| crystal | symmetry | method | average volume per atom [Å³/atom] | experiment |
|---|---|---|---|---|
| L12 Mn3Ir | Pm-3m | DFT (r2SCAN) | 14 | - |
| AmIF | P4/nmm, No. 129 | r2SCAN+rVV10 | 25 | - |
| La3Ni2Ru4 | P-1, No. 2 | DFT (r2SCAN) | 18 | - |
| MgInTe2 | R-3m | r2SCAN+rVV10 | 28 | - |
| Zr2MnSi2 | P4/mbm, No. 127 | DFT (r2SCAN) | 17 | - |
| MgAgZnAl | F-43m, No. 216 | DFT (r2SCAN) | 17 | - |
| NaCo(CO3)(PO4) | P2_1, No. 4 | r2SCAN+U | 12 | - |
| Ba3La3Cu6O14 | Fmm2, No. 42 | DFT (r2SCAN) | 14 | - |
| CrRhCl6 | C2, No. 5 | r2SCAN+U+rVV10 | 22 | - |
| Ta3MoSeS7 | R3m, No. 160 | r2SCAN+rVV10 | 20 | - |
| CaSc2Pd3 | P4/mmm, No. 123 | DFT (r2SCAN) | 19 | - |
| B19 ZrPd | - | DFT (r2SCAN) | 18 | - |
| ordered Mg0.75Hg0.25 | P6_3/mmc, No. 194 | DFT (r2SCAN) | 22 | volume = 22.16 Å³/atom (diffraction) |
| Cs3CuSn4 | Pmmn, No. 59 | DFT (r2SCAN) | 43 | - |
| Sr2MgZn7 | P-4m2 | DFT (r2SCAN) | 21 | - |
| SrPb2SnCl8 | Pmmm | r2SCAN+rVV10 | 28 | - |